Task: estimate the DFT-PBE result for a (10-10)-oriented surface of InAl$_2$ (P-3m1, no. 164) (t$_{film}$ = 15.9 Å).
Answer: E$_{surf}$ 0.24 J m-2

Task: estimate the PBEsol+D3(BJ) result for Zn$_3$SSe$_2$ (P3m1, no. 156) (remark: doubtful: it includes the strain energy of another functional's geometry).
Answer: E$_{form}$ -0.57 eV atom⁻¹

Task: estimate the DFT-PBE result for the (11-20) surface of Cr2AsSb (P-6m2) (7.6 Å film).
Answer: average nearest-neighbour interatomic distance 2.539 Å, distance between the top and bottom atomic planes of the slab 6.405 Å and shortest interatomic distance 2.483 Å

Q: What does PET-OMAD-S (machine-learned potential) give for a (100)-oriented surface of Tl$_2$PbSnTe$_4$ (C2/m, no. 12) (t$_{film}$ = 22.2 Å)?
A: The E$_{surf}$ is 0.33 J m-2.

Q: What does DFT (r2SCAN) give for the (001) surface of Nb2W5 (C2/m) (5.2 Å film)?
A: The vacuum work function is 3.98 eV.

Q: What does PBE+D3(BJ) give for Mg$_2$ZnCl$_6$ (C2/m, no. 12)?
A: The average volume per atom is 21.7 Å3/atom.

In the lab, AlGaO3 (alloy, R-3c) shows a band gap of 6.45 eV (film, XPS energy-loss onset).
Task: estimate the DFT-PBE result for a (100)-oriented surface of beta-AlGaO$_3$ (t$_{film}$ = 5.2 Å).
Answer: calculated energy gap 2.33 eV

Task: estimate the DFT (r2SCAN) result for a (001)-oriented surface of rock salt lead selenide (t$_{film}$ = 9.4 Å).
Answer: average nearest-neighbour interatomic distance 2.986 Å, distance between the top and bottom atomic planes of the slab 6.033 Å and shortest interatomic distance 2.957 Å

Q: What does DFT-PBEsol give for the (010) surface of ZrMo2N3 (Cmc21) (7.5 Å film)?
A: The E$_{surf}$ is 1.97 J m-2.

Q: What does DFT-PBE give for the (11-20) surface of A-type Y2O3 (P-3m1) (7.3 Å film)?
A: The VBM depth below vacuum is 4.37 eV.

Task: estimate the DFT-PBE result for P substituting for Ge in Sn2CGe (R3m) (14.3% P).
Answer: lattice parameter a 3.979 Å, c-axis length 19.93 Å, ⟨d$_{NN}$⟩ (dopant site, 4-fold coordination) 2.575 Å and relative change in volume per atom -0.348 %

Task: estimate the DFT (r2SCAN) result for the neutral B vacancy (V$_{\mathrm{B}}$) in a sheet of boron arsenide (supercell size: 32 atoms).
Answer: total spin moment per cell 3 μB and maximum spin magnetic moment on a single atom 0.292 μB

Task: estimate the DFT (LDA) result for Sr$_3$ZrHfTiO$_9$ (Amm2, no. 38).
Answer: average volume per atom 12.9 Å3/atom

Task: estimate the HSE06@PBE result for a (11-20)-oriented surface of Al$_2$PAs (P3m1, no. 156) (t$_{film}$ = 9.9 Å).
Answer: VBM depth below vacuum 5.97 eV

Q: What does DFT-PBEsol give for a sheet of AlGaPBr?
A: The VBM depth below vacuum is 5.37 eV.

Task: estimate the PET-OMAD-S (machine-learned potential) result for Ta4Nb2AsPC4 (Cm).
Answer: G$_{VRH}$ 72.30 GPa, polycrystalline Young's modulus (Hill) 194.8 GPa, Γ-point frequency of the computational cell's topmost phonon branch 718.4 cm-1, mixing enthalpy with respect to Pm Ta$_2$NbPC$_2$ and Pm Ta$_2$NbAsC$_2$ 4.863 meV atom⁻¹, polycrystalline Poisson's ratio ν (Hill average) 0.347 and longitudinal sound velocity v$_l$ (polycrystalline) 5.411 km/s

Task: estimate the r2SCAN+SOC result for a (100)-oriented surface of LaSH (P4/nmm, no. 129) (t$_{film}$ = 4.1 Å).
Answer: VBM depth below vacuum 5.58 eV

Task: estimate the DFT-PBE result for substitutional Co on the Cu site (Co$_{\mathrm{Cu}}$) in silver copper sulfide (Cmcm, no. 63) (doped at 1 in 8, biaxially strained by +1.5% in the (001) plane).
Answer: ΔE$_{sub}$ 0.87 eV

Task: estimate the DFT-PBE result for the neutral P vacancy (V$_{\mathrm{P}}$) in K$_4$HgP$_2$ (R-3m, no. 166) (supercell size: 28 atoms).
Answer: mean radial shift ⟨Δr⟩ of the defect's first neighbours (negative if inward) -0.342 Å and maximum change in position of a host atom 0.342 Å

Q: What does MACE-MPA-0 (machine-learned potential) give for a (010)-oriented surface of Zn$_2$HfSnO$_6$ (P2$_1$/c, no. 14) (t$_{film}$ = 10.7 Å)?
A: The E$_{surf}$ is 1.01 J m-2.

When Ba2CoO4 (monoclinic, P21/c) is measured, the ordered moment is 2.69 μB (single crystal, for Co, 5 K, single-crystal neutron diffraction).
Task: estimate the DFT (r2SCAN) result for Ba$_2$CoO$_4$ (Pnma, no. 62) (remark: not the ground state).
Answer: maximum spin magnetic moment on a single atom 2.905 μB

Task: estimate the PET-OMat-S (machine-learned potential) result for a neutral Al antisite on the B site (Al$_{\mathrm{B}}$) in AlBN$_2$ (R3m, no. 160) (28 atoms per supercell, pure elements as reference).
Answer: E$_f$ -1.30 eV

Experiment gives bulk PbSnS2 (Pnma) an optical gap of 1.05 eV.
Q: What does hybrid DFT (HSE06) give for a (100)-oriented surface of PbSnS$_2$ (C2/m, no. 12) (t$_{film}$ = 8.2 Å)?
A: The calculated energy gap is 1.47 eV.

Q: What does PET-OMat-S (machine-learned potential) give for Cu$_6$Zn (C2/m, no. 12) (remark: without LO-TO splitting)?
A: The maximum zone-center phonon frequency (no LO-TO splitting) is 223 cm-1.

Task: estimate the SCAN result for the neutral Si vacancy (V$_{\mathrm{Si}}$) (site 2 of 4) in Sn$_2$Si$_4$C$_3$Ge$_3$ (P3m1, no. 156) (supercell size: 36 atoms).
Answer: DOS near E$_F$ (about ±0.4 eV) 0.166 states/eV per atom

Q: What does DFT-PBE give for Ag$_2$CS$_3$ (Cmc2$_1$, no. 36)?
A: The G$_{VRH}$ is 8.91 GPa, the polycrystalline Young's modulus (Hill) is 23.98 GPa, the Γ-point frequency of the computational cell's topmost phonon branch is 897.3 cm-1, the polycrystalline Poisson's ratio ν (Hill average) is 0.346, the longitudinal sound velocity v$_l$ (polycrystalline) is 2.933 km/s and the transverse sound velocity v$_t$ of the polycrystalline aggregate is 1.425 km/s.

Q: What does DFT-PBE give for Mg$_4$CdSe$_5$ (R3m, no. 160)?
A: The conduction-band effective mass is 0.17 m₀.

Task: estimate the DFT (LDA) result for ScCoTeSe (P3m1, no. 156).
Answer: DOS near E$_F$ (about ±0.2 eV) 0.767 states/eV per atom and mean Fermi speed 2.984 10⁵ m/s

Task: estimate the DFT-PBEsol result for a neutral C vacancy in dolomite CaMgC2O6 (R-3) (40-atom cell).
Answer: total spin moment per cell 2 μB and maximum spin magnetic moment on a single atom 0.549 μB

Q: What does DFT-PBEsol give for TiHf$_2$NbC$_4$ (C2/m, no. 12)?
A: The average volume per atom is 11.3 Å3/atom.

Task: estimate the DFT-PBE result for the neutral C self-interstitial (C$_{\mathrm{i}}$) in Zn$_3$CS (R32, no. 155) (supercell size: 30 atoms).
Answer: maximum change in position of a host atom 1.571 Å

Q: What does MACE-MPA-0 (machine-learned potential) give for Ta2SnGeO8 (I-4)?
A: The average volume per atom is 11.5 Å3/atom.